Computed values

Compound; Space group; Theory; Cell volume per atom [Å³/atom]; experiment
SnZr3; I4/mmm; HSE06; 22.5; SnZr3 (Pm-3n): volume 22.31 Å³/atom (diffraction)